Within DFT (r2SCAN), pyrite-type PtP2 in Pa-3 is found to have a volume of 15.7 Å³ per atom. In the lab, it shows a volume of 15.40 Å³/atom (diffraction). Within rVV10, an isolated sheet of GeTiO3 in R-3 (1L nanosheet) is found to have an electron affinity of 3.84 eV. Within DFT (PBEsol), a (100)-oriented PNbS4 surface in I-4 (5.6 Å thin film) (remark: doubtful: the cells may differ in a second way, such as a distortion that only some of them made, so their differences needn't come from the stated change) is found to have a surface energy of 0.24 J/m². Within DFT (PBE), SrMgO4 in P21/c is found to have a hole mass (harmonic mean over directions) of 2.620 m_e. a (0001)-oriented AuInSn surface in R-3m (7.6 Å thin film) was studied in SevenNet-l3i5 (machine-learned potential), where its surface energy equals 0.26 J/m². Within AM05, wurtzite BP is found to have a computed smallest direct gap of 2.684 eV. Experiment gives BP (F-43m) a smallest direct gap of 4.25 eV (film, photo- and electroreflectance). a (010)-oriented CaF2 surface in Pmc21 (8.3 Å thin film) was studied in DFT (r2SCAN), where its computed smallest direct gap equals 6.386 eV. In experiments on bulk CaF2 (Fm-3m), the smallest direct gap is 12.1 eV (far-UV reflectance). Within DFT (LDA), NiCuIn in P3m1 is found to have a computed band gap of 0.00 eV. As substituting for Te in Sb2Se2Te in R-3m (1 in 7) was studied in revPBE+D3(BJ), where its computed gap between filled and empty levels equals 0.000 eV. Within DFT (PBE), an isolated sheet of PtS2 in P-3m1 (3-layer) is found to have a computed band gap of 0.58 eV. As measured, PtS2 (1T layered, P-3m1) has a band gap of 1.03 eV (few layers, film, 3.8 nm, 77 K, STS). The point defect S_F in fluorite-type PbF2 (1 in every 16 substituted) was studied in mBJ, where its net spin moment of the cell equals 1 μB and its largest spin moment on one atom equals 0.473 μB. ordered CdSe0.5S0.5 in Pmn21 was studied in HSE06@PBE, where its computed band gap equals 1.63 eV.